Simulation summary

ZrAlSb (Pnma, orthorhombic) (wavelength: 633, thickness: 10) was studied in PBEsol, from the optical spectrum, where its intraband plasma energy ħω_p equals 2.12 eV.
When Cu3Se2 (P-421m) is measured, the volume is 17.56 Å³/atom (diffraction). Cu3Se2 (P-421m) was studied in rev-vdW-DF2, where its volume per atom equals 17.5 Å3/atom.
Within derived from a calculation of effective masses (r2SCAN on HSE06+D3's structure, without spin-orbit coupling), YCuTe2 (P63mc, hexagonal) is found to have a r2SCAN contrast between electron and hole directions of 4.4.
Experiment gives Cu2ZnGeS4 (I-4) a refractive index of 2.65 (at 886 nm, variable-angle spectroscopic ellipsometry). Within r2SCAN, of the electrons alone, at long wavelengths, kesterite CZGeS is found to have a n_max − n_min of 0.010 and a refraction index of 2.861.
Within r2SCAN, Ti2Mo (P-3m1, trigonal) is found to have a volume per atom of 16.3 Å3/atom.
Ir4PtBe7 (P4/mmm) (wavelength: 633, thickness: 10) was studied in r2SCAN+rVV10, where its chroma in the L*a*b* color space equals 7, its solar absorptance of a flat surface equals 40 %, its VLT of a 10 nm film equals 37 % and its hyperbolic window width ΔE equals 0.00 eV.
Within r2SCAN+rVV10, AgGaTeSe (Pna21) is found to have a density ρ of 5.84 g/cm³, an energy relative to the most stable decomposition products of 11 meV/atom and an atomization energy per atom of 3.25 eV atom⁻¹.
Na2PtAg3 (R-3m, rhombohedral) was studied in anisotropic Eliashberg theory in PBEsol, where its critical temperature within the anisotropic Migdal–Eliashberg formalism equals 0.0 K.
LiDyTi2O6 (Pmn21) was studied in r2SCAN (remark: 4f moments left out), where its magnetization M equals 0.00 μB per atom.
ScNbAs2 (P63/mmc, hexagonal) was studied in r2SCAN, where its theoretical VBM–CBM gap equals 0.00 eV.
HgInAlS4 (I-4, tetragonal) was studied in G0W0 with the Wannier-Mott model (from r2SCAN) (remark: with the binding by the Wannier-Mott model), where its theoretical G0W0+BSE optical gap equals 2.89 eV.
Within phonons alone in r2SCAN, at 300 K, Ti2Cu (I4/mmm, tetragonal) is found to have an electron λ_mfp(300 K) of 7.2 nm.
Within derived from HSE06 and from r2SCAN's bands fitted to HSE06's (with spin-orbit coupling), Be2PdS3 (P-4m2, tetragonal) is found to have a theoretical band gap with SOC of 2.03 eV.
KNbS2 (P63/mmc, hexagonal) was studied in HSE06, where its theoretical direct gap Eg^dir equals 1.59 eV.
Within PBEsol, Y2Al (Pnma, orthorhombic) (wavelength: 633, thickness: 10) is found to have an average C_abs/V of a small sphere in water (λ = 700–1350 nm) of 5.3 μm² per μm³ and a mean interband contribution to Im ε between 800 and 2500 nm of 37.6.
KNaH2 (I41/amd) was studied in r2SCAN+rVV10, where its volume per atom equals 18.0 Å3/atom.